* Nd3N2 [P-3m1], (10-13) surface: r2SCAN meta-GGA surface energy 0.89 J/m2
* LiZr$_2$Sb$_3$ [P-4m2]: r2SCAN+rVV10 bulk modulus 84 GPa
* ZnGeAsP [I2$_1$2$_1$2$_1$], temperature: 300, mass of: P, mass: 74.9: Boltzmann equation in r2SCAN, with P's mass set to 74.9 mean lattice thermal conductivity at 300 K by the Boltzmann equation in r2SCAN, with one element's mass changed 22.50 W/(m K), lattice thermal conductivity in its best direction at 300 K by the Boltzmann equation in r2SCAN, with one element's mass changed 23.06 W/(m K), lattice thermal conductivity in its worst direction at 300 K by the Boltzmann equation in r2SCAN, with one element's mass changed 21.67 W/(m K), ratio of the best direction's lattice thermal conductivity to the worst's at 300 K by the Boltzmann equation in r2SCAN, with one element's mass changed 1.06, mean lattice thermal conductivity with one isotope of each element at 300 K by the Boltzmann equation in r2SCAN, with one element's mass changed 23.31 W/(m K), mean width of the phonons, as a share of their frequency, at 300 K by the Boltzmann equation in r2SCAN, with one element's mass changed 0.56 %
* Cu2ZnSnS4 [Pmn21]: AMSET without the carriers' screening of phonons (r2SCAN's bands fitted to HSE06's, with spin-orbit coupling) mobility with 10¹⁹ holes per cm³ at 300 K by AMSET 29 cm²/(V s)
* BiSb2Se4 [Cmcm]: r2SCAN+rVV10 energy of formation -0.22 eV/atom
* CuGa$_5$Se$_8$ [P-42m]: Boltzmann equation in the hybrid HSE06 share of the lattice thermal conductivity that is tunnelling between modes at 300 K by the Boltzmann equation in HSE06 2.18 %, ratio of the best direction's lattice thermal conductivity to the worst's at 300 K by the Boltzmann equation in HSE06 1.77, lattice thermal conductivity in HSE06 at 300 K in the worst direction 3.96 W/(m K), mean width of the phonons, as a share of their frequency, at 300 K by the Boltzmann equation in HSE06 1.03 %, mean lattice thermal conductivity at 300 K by the Boltzmann equation in HSE06 5.99 W/(m K)
* TlMn2S4 [P2/m]: r2SCAN+DMFT at 600 K with a fixed double counting, paramagnetic, with an assumed rate for phonons resistivity at 600 K by DMFT 473 μΩ cm, Seebeck coefficient at 600 K by DMFT -56.3 μV/K
* Sc$_5$N$_4$ [I4/m], (001) surface: r2SCAN meta-GGA surface energy 1.33 J/m2
* HfTa3C4 [Pm-3m]: r2SCAN meta-GGA phonon-limited resistivity at 300 K 19.7 μΩ cm
* Sr$_3$Al$_3$NbSi$_2$O$_{14}$ [P321], (11-20) surface: r2SCAN meta-GGA (remark: may be polar) surface energy 1.25 J/m2
* AcHgIn [C2/m]: the Boltzmann equation for a metal (r2SCAN, scaled by Ziman's formula, with PBEsol's spin-orbit correction) phonon-limited resistivity at 77 K by Ziman's formula in r2SCAN, with any correction for spin-orbit coupling 16.47 μΩ cm
* Cd4Te3S [P3m1], (10-10) surface: r2SCAN+rVV10 surface energy 0.32 J/m2
* KLaTe$_2$ [R-3m]: strained cells' stresses (r2SCAN+rVV10) longitudinal modulus, as AMSET was given it 52 GPa
* Pt$_2$Cu$_3$ [R-3m], (0001) surface: r2SCAN meta-GGA surface energy 1.59 J/m2
* NiO (nickel monoxide) [Fm-3m]: HSE06, on the structure from r2SCAN+U, of the electrons alone, at long wavelengths birefringence 0.000, refractive index 2.260; vs experiment: size of the birefringence = 0.003 (at 590 nm, thin layer, single antiferromagnetic domain below Néel temperature, optic axis [111], approximate), refractive index = 2.37 (at 671 nm)
* V$_2$Si$_4$O$_{11}$ [P-1], temperature: 300: Boltzmann equation in PET-OMat, on a structure that the potential relaxed and DFT didn't (remark: without scattering by spins) lattice thermal conductivity along b at 300 K by the Boltzmann equation in a learned potential 1.82 W/(m K), lattice thermal conductivity along c at 300 K by the Boltzmann equation in a learned potential 1.69 W/(m K)
* Sc$_2$AgTl [Fm-3m]: r2SCAN with spin-orbit coupling inversion energy by r2SCAN (negative if inverted) -0.35 eV
* Y$_6$C$_2$N [C2/m]: r2SCAN meta-GGA shear modulus 31 GPa, Young's modulus 82 GPa
* Sr$_2$IrO$_3$ [Immm]: r2SCAN meta-GGA energy of formation -2.21 eV/atom
* Ni$_3$O$_2$(BO$_3$) [Pbam]: r2SCAN+U volume 9.1 Å³/atom
* HoIrSi$_2$ [Cmcm]: r2SCAN meta-GGA (remark: 4f moments left out) net moment 0.00 μB/atom
* ScNi2Al [Fm-3m]: r2SCAN+rVV10 net moment 0.00 μB/atom
* CuZn$_2$GaTe$_4$ [I-42m], temperature: 300, mass of: Ga, mass: 28.0: Boltzmann equation in r2SCAN+rVV10, with Ga's mass set to 28 share of the lattice thermal conductivity that is tunnelling between modes at 300 K by the Boltzmann equation in r2SCAN, with one element's mass changed 0.88 %, share of the heat-carrying phonons' scattering that is by four-phonon collisions at 300 K by the Boltzmann equation in r2SCAN, with one element's mass changed 16.9 %, free path beyond which half of the heat is carried at 300 K by the Boltzmann equation in r2SCAN, with one element's mass changed 196.9 nm, lattice thermal conductivity along a at 300 K by the Boltzmann equation in r2SCAN, with one element's mass changed 12.71 W/(m K), lattice thermal conductivity along b at 300 K by the Boltzmann equation in r2SCAN, with one element's mass changed 12.71 W/(m K), lattice thermal conductivity along c at 300 K by the Boltzmann equation in r2SCAN, with one element's mass changed 12.75 W/(m K)
* marcasite-type RuAs2 [Pnnm]: r2SCAN meta-GGA lattice thermal conductivity in its best direction at 300 K by the Boltzmann equation in r2SCAN 36.75 W/(m K), rise in the lattice thermal conductivity in r2SCAN at 300 K with one isotope of each element 10.0 %
* defect chalcopyrite cadmium selenogallate: r2SCAN meta-GGA lattice thermal conductivity along a at 300 K by the Boltzmann equation in r2SCAN 4.65 W/(m K), lattice thermal conductivity along b at 300 K by the Boltzmann equation in r2SCAN 4.65 W/(m K), lattice thermal conductivity along c at 300 K by the Boltzmann equation in r2SCAN 5.35 W/(m K), free path beyond which half of the heat is carried at 300 K by the Boltzmann equation in r2SCAN 97.2 nm, mean lattice thermal conductivity with one isotope of each element at 300 K by the Boltzmann equation in r2SCAN 4.98 W/(m K), share of the heat-carrying phonons' scattering that is by four-phonon collisions at 300 K by the Boltzmann equation in r2SCAN 9.8 %
* NaCa$_3$Si$_2$N$_5$ [C2/c]: DD-r2SCANH excess of the least direct gap over the band gap by DD-r2SCANH 0.00 eV
* ZrTaSb [Pnma], (001) surface: r2SCAN meta-GGA surface energy 1.68 J/m2
* LaTaSi3 [P63/mmc], temperature: 1600: PET-MAD difference between the largest and the smallest expansion along the cell's axes, from 300 K to 1600 K, in dynamics under a universal potential 2.7 10⁻⁶/K
* NaSrB12 [Fm-3m], (100) surface: r2SCAN meta-GGA surface energy 2.19 J/m2
* Na2MgTl [P63/mmc]: r2SCAN meta-GGA density 3.99 g/cm³, energy above competing phases 32 meV/atom, cohesive energy 1.56 eV/atom, states at Fermi level 0.52 per eV per atom
* Pd5Al6 [P-3m1]: a learned potential, harmonic, on a structure that the potential relaxed and DFT didn't lowest optical phonon at Γ (negative if imaginary) by a learned potential 68 cm⁻¹, highest phonon at Γ without the LO shift by a learned potential 342 cm⁻¹, lowest phonon among the waves that double the cell (negative if imaginary) by a learned potential 40 cm⁻¹, most imaginary phonon (negative, or 0 if there is none) by a learned potential 0 cm⁻¹, top of the phonon spectrum by a learned potential 354 cm⁻¹, mean phonon frequency by a learned potential 195 cm⁻¹
* Sr$_4$V$_4$O$_{11}$ [C2]: derived from displacements and Berry phases for the dielectric response (r2SCAN) lowest polar vibration 79 cm⁻¹